Computed values

DFT (PBE) run on LiFe2Tl (space group P63/mmc) finished: near-Fermi-level density of states (DOS, window half-width ≈ 0.2 eV) = 0.825 states/eV per atom, spin polarization near EF = -50.10 %, largest local spin magnetic moment μ_spin = 2.398 μ_B
DFT (PBE) run on BaFe4Se6Sr (space group Amm2), NM calculation finished: near-Fermi-level density of states (DOS, window half-width ≈ 0.4 eV) = 0.810 states/eV per atom
r2SCAN meta-GGA run on AgRu3 (space group Pm-3m) (remark: doubtful) finished: wavenumber of the lowest-lying optical phonon at the Brillouin zone centre (negative if imaginary) = 85.29 cm^-1
DFT-LDA run on scandium aluminate (ScAlO3) (space group Cm) finished: harmonic mean of the directional hole effective masses = 3.211 mₑ
DFT (PBE) run on BiVSe4 (space group Cm) finished: lattice parameter a = 13.19 angstrom, unit-cell parameter b = 3.556 angstrom, c = 6.809 angstrom, D_calc = 6.046 g/cm3, mean NN distance = 2.554 angstrom, lattice angle β of the conventional cell = 97.89 deg
DFT (PBEsol) run on ordered Sn0.75Ge0.25O2 (space group Immm), under biaxial strain of +1.5% in the (100) plane, other dimensions fixed finished: harmonic mean of the directional hole effective masses = 1.418 mₑ, ΔE vs. the undeformed cell = 5.523 meV per atom, ⟨σ∥⟩ (tension positive) = 5.389 GPa
DFT (PBE) run on B4Fe11Tm3 (space group P6/mmm) finished: formation energy = -0.3 eV atom⁻¹
DFT (PBE) run on MnReSb2Yb (space group P3m1), +1.5% [0001] uniaxial strain, lateral dimensions fixed finished: mean NN distance = 2.746 angstrom, minimum first-shell coordination distance d_min of Sb = 2.661 angstrom, longest Sb bond length in the first coordination shell = 2.750 angstrom
PET-OMat-S (machine-learned potential) run on CdMgO3Zn (space group P3m1), (0001) in-plane biaxial strain of -3% finished: mean atomic volume = 11 A^3/atom
HSE06 hybrid DFT run on GaSbSeTe2, isolated sheet (remark: doubtful) finished: CBM depth below vacuum = 4.3 eV
DFT (PBEsol) run on chalcopyrite silver indium sulfide, (110) in-plane biaxial strain of +2% (remark: doubtful: the gap is so narrow that the bands may be inverted) finished: me* = 0.05 mₑ
DFT-LDA run on Bi2S3Sb (space group P3m1) finished: mean atomic volume = 25 A^3/atom
LDA (VWN) run on YGaN2 (space group P3m1), +2.4% biaxial strain in the (0001) plane, other dimensions held (remark: doubtful: it includes the strain energy of another functional's geometry) finished: ΔE vs. the undeformed cell = 29.45 meV per atom
DFT (PBEsol) run on NiSi2 (space group Fm-3m) finished: mean atomic volume = 13 A^3/atom; vs observed: volume = 13.17 Å³/atom (diffraction)
DFT (PBEsol) run on Ta2O5 (space group I4/mmm), at 10 GPa finished: lattice parameter a = 5.219 angstrom, c = 9.097 angstrom, D_calc = 5.923 g/cm3, mean NN distance = 1.871 angstrom, minimum first-shell coordination distance d_min of Ta = 1.839 angstrom, longest Ta bond length in the first coordination shell = 1.896 angstrom; vs observed: Ta2O5 (rhombic) at ambient pressure: density = 8.2 g/cm³
Stillinger-Weber (force field) run on Cd2Zn5S6Se (space group R3m) finished: elastic stiffness c44 = 27.94 GPa
DFT (PBEsol) run on Ba4Ti2PtO10 (space group Cmce), +3% uniaxial strain along [010], other dimensions held finished: mean NN distance = 2.125 angstrom, minimum first-shell coordination distance d_min of O = 1.787 angstrom, longest O bond length in the first coordination shell = 2.041 angstrom
MACE-MPA-0 (machine-learned potential) run on AlCoCuIr (space group F-43m) finished: longitudinal acoustic velocity (polycrystalline average) = 5.066 km/s, speed of sound (shear waves, polycrystal) = 2.482 km/s, θD from elastic constants = 355.1 K
DFT (PBE) run on AlB4Zr (space group Pmmm), (001) in-plane biaxial strain of -1% finished: wavenumber of the lowest-lying optical phonon at the Brillouin zone centre (negative if imaginary) = 162.6 cm^-1
PBE+D3(BJ) run on ordered Mg0.5Hg0.5I2 (space group P-4m2), (001) in-plane biaxial strain of -0.75% finished: mean atomic volume = 40 A^3/atom
r2SCAN meta-GGA run on marcasite-type RuAs2 (space group Pnnm), -1.5% uniaxial strain along [010] finished: harmonic mean of the directional hole effective masses = 0.212 mₑ, ΔE vs. the undeformed cell = 4.471 meV per atom, uniaxial tensile stress (negative in compression) = -5.715 GPa
PBE+U run on CoCu2F7V (space group Imma) finished: formation energy = -2.2 eV atom⁻¹
HSE06@PBE run on BiNbO6Pb2 (space group Pmm2), keeping the Ba2BiNbO6 lattice finished: computed energy band gap = 2.3 eV
DFT (PBE) run on PdNiSi2 (space group P21/m) finished: near-Fermi-level density of states (DOS, window half-width ≈ 0.2 eV) = 0.328 states/eV per atom
AM05 run on 2H-copper gallium oxide finished: mean atomic volume = 11 A^3/atom; vs observed: CuGaO2 (R-3m): volume = 11.32 Å³/atom (diffraction)
HSEsol run on Br2MnO2Ti, isolated sheet finished: largest local spin magnetic moment μ_spin = 4.503 μ_B
DFT-LDA run on AlO6Sc3 (space group Cm) finished: computed energy band gap = 3.5 eV
PET-OMAD-S (machine-learned potential) run on ordered In0.5Ga0.5Sb (space group Cm), (100) in-plane biaxial strain of -2.4% finished: ΔE vs. the undeformed cell = 10.98 meV per atom, ⟨σ∥⟩ (tension positive) = -2.383 GPa
r2SCAN meta-GGA run on CdHg2S5Zn2 (space group Imm2) finished: longest Hg bond length in the first coordination shell = 2.565 angstrom
DFT (PBE) run on CCrTe (space group Pmn21), (010) in-plane biaxial strain of +1% finished: lattice parameter a = 3.427 angstrom, unit-cell parameter b = 4.664 angstrom, c = 5.847 angstrom, D_calc = 6.809 g/cm3, mean NN distance = 2.102 angstrom, minimum first-shell coordination distance d_min of C = 2.062 angstrom
DFT (PBEsol) run on Al2NiRu (space group P4/mmm), -1% [100] uniaxial strain finished: wavenumber of the lowest-lying optical phonon at the Brillouin zone centre (negative if imaginary) = 168.4 cm^-1
HSE06 hybrid DFT run on FeO3Sc (space group R32), at 4 gigapascals finished: computed energy band gap = 4.0 eV